DFT results

Formula; Symmetry; Case; Theory; Remark; Result; experiment
Al₄Cu₄NiCoPt₂Ta₄; I4̄2m; -; hybrid DFT (HSE06); -; formation energy from the elements -0.37 eV/atom; -
W₂SrBaO₈; I4̄; -; DFT (LDA); doubtful: it includes the strain energy of another functional's geometry; formation energy from the elements -2.97 eV/atom; -
Ni2HfGe2; P4/nmm; (100) surface, 5.6 Å film; hybrid DFT (HSE06); -; calculated bandgap 0.00 eV; -
RhHfSi; -; (100)-cut slab, ~13 Å thick; hybrid DFT (HSE06); -; calculated bandgap 0.00 eV; -
PdNi2Al3; P4/mmm; (101) surface, 11.1 Å film; r2SCAN+rVV10; -; mean density of states in a window of roughly ±0.2 eV centred on E_F 0.448 states/eV per atom; -
AgLaO; P4/nmm; -; MACE-MPA-0 (machine-learned potential); without LO-TO splitting; highest optical phonon frequency at Γ 404 1/cm; -
(0 1 0) Al₄InAs₃Sb₂ surface; Cm; 4.2 Å thick; DFT-PBEsol; -; E_vac − E_VBM 5.32 eV; -
CoFe₄Mn₃; Pmm2; -; DFT-PBEsol; doubtful; formation energy from the elements -0.05 eV/atom; -
(1 0 1) W₃V₂Ta surface; P4/mmm; 11.8 Å thick; DFT (r2SCAN); -; WF 3.94 eV; -
(1 1 0) Co₄Fe surface; I4/m; 13.2 Å thick; r2SCAN+rVV10; -; WF 4.27 eV; -
Al₂Cu₂SSe₃; C2; Te substitutional on Se (site 2 of 2), 1 in every 18 substituted; DD-RSH-CAM; -; "calculated maximum gap around the Fermi energy 3.058 eV; calculated occupied-unoccupied gap 3.058 eV"; -
PtTe2; Pnma; -; MS1; doubtful: it includes the strain energy of another functional's geometry; formation energy from the elements -0.42 eV/atom; PtTe2 (P-3m1): formation enthalpy = -81 kJ/mol (powder, 298.15 K, calorimetry)
(112̄0) HgCaBr₂ surface; R3̄m; 10.4 Å thick; hybrid DFT (HSE06); -; E_vac − E_VBM 5.74 eV; -
NiNbTe₅; Cmcm; freestanding sheet, number of layers: 1; r2SCAN+D3(BJ); -; mean density of states in a window of roughly ±0.2 eV centred on E_F 0.276 states/eV per atom; -
Hg3Zn12S3As2Se10; Cm; middle pair; DFT-PBEsol; doubtful: the reference from which the result counts may be unsound; pair interaction energy (negative = attractive) 0.148 eV; -
NbBi₂NaO₆; P2₁/c; -; DFT (r2SCAN); -; conduction-band effective mass 0.97 m₀; -
Ga₃V₅; Fmmm; neutral vanadium vacancy (11-fold site), 32-atom host supercell, V-rich regime; DFT (r2SCAN); -; formation energy 1.64 eV; -
MnCrV₃; Cmcm; -; DFT (r2SCAN); -; formation energy from the elements -0.07 eV/atom; -
(112̄0) SnCdAsSb surface; R3m; 6.7 Å thick; MS-PBEl; doubtful: it includes the strain energy of another functional's geometry; surface energy per unit area 0.41 J m⁻²; -
(0 0 1) PtPdAs₄ surface; P2₁/c; 9.0 Å thick; optB88-vdW; -; mean density of states in a window of roughly ±0.2 eV centred on E_F 0.487 states/eV per atom; -
delta′-SrSiO₃; -; H substitutional on O (site 3 of 6), 1 in every 24 substituted; vdW-DF-cx; doubtful: it includes the strain energy of another functional's geometry; substitutional energy 6.82 eV; -
Ga₂Te₅; C2/m; -; r2SCAN+D3(BJ); -; cell volume per atom 32.0 A^3/atom; -
La₅Mg₆Sr; -; (001)-cut slab, parent-cubic {110} orientation, thickness of about 8 Å, with replacement of the outermost lanthanum by lutetium; MVS; doubtful; mean density of states in a window of roughly ±0.2 eV centred on E_F 0.812 states/eV per atom; -
Sn₂Fe; I4/mcm; -; DFT (r2SCAN); not the ground state; "mean density of states in a window of roughly ±0.4 eV centred on E_F 0.505 states/eV per atom; spin polarization ratio near the Fermi energy -17.10 %; largest local spin magnetic moment μ_spin 2.451 μ_B"; ordered moment = 1.64 μB (C16 (CuAl2 type), for Fe, 5 K)